Q: What does HSEsol+SOC give for NbPdSi [Pnma, No. 62] (+2.4% biaxial strain parallel to (010))?
A: The density of states within about 0.4 eV of the Fermi level is 0.428 states/eV per atom.

Task: estimate the DFT-PBEsol result for 6H-ZnS [P63mc, No. 186] (-2% biaxial strain parallel to (10-10)).
Answer: energy relative to the unstrained cell 7.330 meV/atom and mean in-plane stress, positive in tension -2.849 GPa

Q: What does DFT-HSE06 give for V10NbW [C2/m, No. 12] (C2/m site ordering)?
A: The density of states within about 0.4 eV of the Fermi level is 1.155 states/eV per atom.

Task: estimate the DFT-PBEsol result for CsAgAu2Se2 [C2/m, No. 12] (+1.6% biaxial strain parallel to (001)).
Answer: hole mass (harmonic mean over directions) 0.422 m_e, energy relative to the unstrained cell 0.917 meV/atom and mean in-plane stress, positive in tension 0.283 GPa

Task: estimate the WC result for Fe14CoPb [Cmmm, No. 65].
Answer: magnetic moment 2.08 μB per atom

Q: What does DFT-r2SCAN give for Y3Mg4Al2 [C2/m, No. 12]?
A: The mean distance from the Mg site to its 3 nearest neighbours is 2.884 Å.

Q: What does DFT-r2SCAN give for Zn2SnHfO6 [R3, No. 146]?
A: The electron effective mass is 0.31 electron masses.

Q: What does DFT-r2SCAN give for ZnHgSe2 [P-4m2, No. 115] (remark: doubtful: the gap is so narrow that the bands may be inverted)?
A: The hole mass (harmonic mean over directions) is 0.087 m_e.

Task: estimate the SevenNet-l3i5 (machine-learned potential) result for HfZr [P-6m2, No. 187] (+3% biaxial strain parallel to (0001)).
Answer: lowest optical phonon at the zone centre (negative if imaginary) 76.64 cm⁻¹

Task: estimate the N12 result for Li2TeCl6 [P-31m].
Answer: computed band gap 2.92 eV

Q: What does DFT-r2SCAN give for Zn5Ir6Al [Immm, No. 71] (under uniaxial strain of -2% in the [100] direction)?
A: The lattice constant a is 4.155 Å, the lattice constant b is 6.081 Å, the lattice constant c is 12.73 Å, the density is 15.56 g/cm³, the mean distance to the nearest neighbour is 2.570 Å and the shortest distance from Ir to its first shell of neighbours is 2.560 Å.

Q: What does HSEsol+SOC give for NaRhS2 [R3m, No. 160]?
A: The electron effective mass is 0.35 electron masses.

Task: estimate the MS2 result for Ge4RuP4 [P1] (-2.25% uniaxial strain along [100], other dimensions held) (remark: doubtful: the k-points may have missed a band edge, or a crossing of bands).
Answer: hole mass (harmonic mean over directions) 0.382 m_e

Task: estimate the DFT-PBEsol result for AlB2-type CrB2 [P6/mmm].
Answer: density of states within about 0.2 eV of the Fermi level 0.861 states/eV per atom, mean Fermi velocity 2.632 10⁵ m/s, spin polarisation near the Fermi level 58.00 %, largest spin moment on one atom 0.645 μB, magnetocrystalline anisotropy (positive for an easy axis) 0.021 meV/atom and magnetocrystalline anisotropy per volume (positive for an easy axis) 0.462 MJ/m³
Experimentally, it has an ordered moment of 0.5 μB (hexagonal C32 (AlB2-type), single crystal, for Cr, neutron scattering).

Task: estimate the SevenNet-l3i5 (machine-learned potential) result for KCoF3 [P4/mmm, No. 123] (ε = +1.5% along [001], all other strain components zero).
Answer: energy relative to the unstrained cell 0.993 meV/atom and uniaxial stress, positive in tension 1.494 GPa

Task: estimate the mBEEF result for C16H12Te2 [P21/c, No. 14] (remark: doubtful).
Answer: electron effective mass 8.53 electron masses

Q: What does DFT-HSE06 give for Sr2AgCd [P21/m, No. 11]?
A: The volume is 34.8 Å³ per atom.

Q: What does DFT-HSE06 give for ZrNi3Ge2Si2 [Pm, No. 6]?
A: The bulk modulus is 128 GPa.

Q: What does DFT-HSE06 give for Li2AgTaSeS3 [Cm] (Cm order with 100% unlike pairs)?
A: The computed band gap is 3.15 eV.

Q: What does DFT (LDA) give for HgBr2 [Cmc21, No. 36] (remark: doubtful: it relaxed to a cell whose proportions differ from the given one's by over 8%)?
A: The computed smallest direct gap is 1.442 eV.
In the lab, it shows a band gap of 3.6 eV (diffuse reflectance).

Task: estimate the PBEsol+DMFT result for Hf3VS8 [R-3m, No. 166].
Answer: largest lasting moment of a d shell in the paramagnet 0.999 μB, largest instantaneous moment of a d shell 1.896 μB and mass enhancement of the quasiparticles 1.827

Q: What does DFT-PBEsol give for CTi2 [P-3m1, No. 164] (keeping the CV2 lattice)?
A: The elastic constant C13 is 166.4 GPa, the elastic constant C33 is 406.4 GPa, the elastic constant C44 is 65.31 GPa, the Poisson's ratio (Hill average) is 0.335, the longitudinal speed of sound in a polycrystal is 8.637 km/s and the transverse speed of sound in a polycrystal is 4.300 km/s.

Task: estimate the DFT-r2SCAN result for Re3Se2Te4 [P-6m2].
Answer: density of states within about 0.2 eV of the Fermi level 0.494 states/eV per atom, spin polarisation near the Fermi level 71.30 % and largest spin moment on one atom 0.904 μB

Task: estimate the SevenNet-0 (machine-learned potential) result for Cd7BeSeTe7 [R3m, No. 160].
Answer: elastic constant C44 9.09 GPa, Poisson's ratio (Hill average) 0.377, longitudinal speed of sound in a polycrystal 2.964 km/s, transverse speed of sound in a polycrystal 1.316 km/s and elastic Debye temperature 137.0 K

Task: estimate the PET-OMat-S (machine-learned potential) result for PbCdSnSe3 [Imm2, No. 44].
Answer: volume 27.3 Å³ per atom

Q: What does PET-OMat-S (machine-learned potential) give for InAl2BSb4 [P-4m2] (remark: without LO-TO splitting)?
A: The highest zone-center phonon is 465 cm⁻¹.

Q: What does SCAN give for CoAl2Sn2 [C2/m, No. 12] (remark: doubtful: it includes the strain energy of another functional's geometry)?
A: The formation energy is -0.02 eV per atom.

Q: What does DFT-PBEsol give for TiNi4In3 [I4/mmm, No. 139]?
A: The volume is 14.3 Å³ per atom.

Task: estimate the DFT-r2SCAN result for W2CrTe4Se2 [P3m1] (spins ferromagnetic).
Answer: magnetic moment 0.23 μB per atom

Q: What does DFT-PBEsol give for Na2HgSiS3Se [Cm, No. 8]?
A: The formation energy is -0.75 eV per atom.

Task: estimate the r²SCAN+rVV10 result for Fe2Ga2Se5 [P-3m1, No. 164] (remark: not the ground state; doubtful).
Answer: density of states within about 0.2 eV of the Fermi level 0.612 states/eV per atom

Task: estimate the HSE06+D3(BJ) result for C6H5FN2 [P-1, No. 2] (at p = 1.5 GPa).
Answer: computed band gap 4.45 eV